Calculated properties

Q: What does DFT (r2SCAN) give for Co₆Li₂CdSi₃ in #65 (remark: doubtful: a missing or small moment may come from starting with too little spin, or none)?
A: The DOS near EF (about ±0.4 eV) is 0.488 states/eV per atom.

Task: estimate the TASK result for Ba₆Pt₅O₁₅ in #155 (remark: doubtful: a missing or small moment may come from starting with too little spin, or none).
Answer: theoretical Eg 0.00 eV

Q: What does mBEEF give for Al₄NP₂As in #25?
A: The E_form is -0.73 eV/atom.

Task: estimate the DFT (r2SCAN) result for Cd₅ZnSSe₅ in #156 (-3% biaxial strain in the (0001) plane, other dimensions held).
Answer: conduction-band effective mass 0.12 m₀

Q: What does PET-MAD-S 1.6 (machine-learned potential) give for SnGeSe in #129 (remark: without LO-TO splitting)?
A: The ω_max(Γ) is 141 cm^-1.

Task: estimate the r2SCAN+SOC result for rock-salt CdS in Fm-3m.
Answer: theoretical Eg 0.72 eV
Measurements on CdS (P63mc) find a band gap of 2.41 eV.

Task: estimate the PET-OMat-S (machine-learned potential) result for Ta₃Rh₅ in #65 (-2.4% biaxial strain in the (010) plane).
Answer: cell volume per atom 15.2 Å3/atom

Q: What does DFT (r2SCAN) give for ordered Ge₀.₅Sn₀.₂₅Si₀.₂₅O₂ in #47?
A: The a is 2.916 Å, the b lattice parameter is 6.250 Å, the c lattice constant is 6.361 Å, the ρ_calc is 6.016 g/cm³, the mean nearest-neighbour (NN) spacing is 1.858 Å and the shortest O–neighbor distance in the first coordination shell is 1.751 Å.

Q: What does DFT (PBEsol) give for D023 MnPd3 in I4/mmm (+2% biaxial strain in the (100) plane)?
A: The cell volume per atom is 14.5 Å3/atom.
In experiments on unstrained MnPd3 (I4/mmm), the volume is 14.83 Å³/atom (diffraction).

Q: What does PET-OMat-S (machine-learned potential) give for Ni₄AgCu in #38 (remark: without LO-TO splitting)?
A: The ω_max(Γ) is 264 cm^-1.

Task: estimate the DFT (r2SCAN) result for WMoIr2Ni4 in Amm2 (remark: without LO-TO splitting).
Answer: ω_max(Γ) 253 cm^-1

Task: estimate the r2SCAN+D3(BJ) result for C7H6N4S3 in P-1 (remark: doubtful: the cell isn't fully relaxed).
Answer: E_form 0.07 eV/atom

Task: estimate the hybrid DFT (HSE06) result for Ba₂Ni₂Pd₂Sb₃ in #119 (on the lattice of Ba2Pt2Pd2Sb3).
Answer: theoretical Eg 0.00 eV

Task: estimate the DFT (PBEsol) result for Ag₅FCl₄ in #139 (+2.4% biaxial strain in the (001) plane).
Answer: ΔE vs. the undeformed cell 3.285 meV per atom and mean in-plane normal stress in the tension-positive convention 1.107 GPa

Q: What does hybrid DFT (HSE06) give for InS in Pnnm (+1.5% uniaxial strain along [100])?
A: The a is 4.954 Å, the b lattice parameter is 10.53 Å, the c lattice constant is 3.948 Å, the ρ_calc is 4.739 g/cm³, the mean nearest-neighbour (NN) spacing is 2.517 Å and the shortest In–neighbor distance in the first coordination shell is 2.517 Å.
Measurements on InS (orthorhombic, Pnnm) find a = 4.451, b = 10.65, c = 3.946 Å (single crystal, 275 K, single-crystal X-ray diffraction, on the paper's own axes). Measurements on unstrained InS (orthorhombic, Pnnm) find a density of 5.2 g/cm³ (298 K).

Q: What does DFT (LDA) give for Ga₂Si₂O₇ in #12?
A: The conduction-band effective mass is 0.39 m₀.

Q: What does PET-MAD-S 1.6 (machine-learned potential) give for ordered Cd₀.₂Zn₀.₈S₀.₆Se₀.₄ in #119?
A: The lowest optical-branch frequency at the BZ center (negative for an imaginary mode) is 37.32 cm^-1.

Q: What does PET-MAD-S 1.6 (machine-learned potential) give for Pb3SSe2 in P-3m1?
A: The modulus of rigidity (Hill average) is 23.85 GPa, the VRH Young's modulus is 61.80 GPa, the elastic stiffness c11 is 81.08 GPa, the elastic stiffness c12 is 29.15 GPa, the elastic stiffness c13 is 41.02 GPa and the elastic stiffness c33 is 68.25 GPa.

Task: estimate the EAM (force field) result for Co₂AgAl in #123.
Answer: modulus of rigidity (Hill average) 49.41 GPa, VRH Young's modulus 132.6 GPa, elastic stiffness c11 177.3 GPa, elastic stiffness c12 117.0 GPa, elastic stiffness c13 121.7 GPa and elastic stiffness c33 182.7 GPa

Task: estimate the M06 result for V2O5 in P-1.
Answer: theoretical Eg 4.45 eV
Experimentally, V2O5 (orthorhombic layered (Pmmn)) has an optical gap of 2.3 eV (single crystal, 300 K, transmission EELS).

Task: estimate the DFT (PBEsol) result for Sr2CoN2O8 in C2/m (at 8 GPa).
Answer: largest local magnetic moment (spin contribution) 0.912 μ_B

Q: What does DFT (PBEsol) give for ZrRuFeGe in #216 (remark: doubtful: the gap is so narrow that the bands may be crossed or inverted)?
A: The theoretical Eg is 0.03 eV.

Task: estimate the DFT (PBEsol) result for Al₅N₃O₃ in #25 (remark: without LO-TO splitting).
Answer: ω_max(Γ) 1004 cm^-1

Q: What does rVV10 give for SnHBr₃ in #173?
A: The conduction-band effective mass is 0.84 m₀.

Task: estimate the DFT (r2SCAN) result for EuAgGa3 in I4mm (remark: not the ground state).
Answer: cell volume per atom 20.5 Å3/atom

Q: What does HISS give for WReS₂Te₂ in #8 (at 6 GPa)?
A: The theoretical Eg is 0.00 eV.

Task: estimate the DFT (r2SCAN) result for strontium nitride chloride in #227.
Answer: cell volume per atom 22.9 Å3/atom
Experiment gives Sr2NCl (R-3m) a volume of 22.81 Å³/atom (diffraction).

Q: What does DFT (LDA) give for PtNO₂F₆ in #65 (-0.8% uniaxial strain along [010])?
A: The total magnetic moment per atom is 0.10 μ_B/atom.

Task: estimate the hybrid DFT (HSE06) result for ordered Sn₁.₅GeSi₀.₅N₄ in #160 (+1% uniaxial strain along [1-100], other dimensions held).
Answer: theoretical minimum direct energy gap 1.933 eV, direction-averaged hole mass mh (harmonic mean) 0.649 m₀, ΔE vs. the undeformed cell 1.443 meV per atom and uniaxial stress σ (positive in tension) 4.418 GPa

Task: estimate the optB88-vdW result for AgCuCoSn in Pmmm (remark: without LO-TO splitting).
Answer: ω_max(Γ) 208 cm^-1

Q: What does PET-OMat-S (machine-learned potential) give for Eu₆FeCoC₈ in #2?
A: The cell volume per atom is 16.5 Å3/atom.

Task: estimate the MACE-MPA-0 (machine-learned potential) result for PuRu₃B₂ in #191.
Answer: modulus of rigidity (Hill average) 77.36 GPa, VRH Young's modulus 204.5 GPa, elastic stiffness c11 268.2 GPa, elastic stiffness c12 150.5 GPa, elastic stiffness c13 124.0 GPa and elastic stiffness c33 404.7 GPa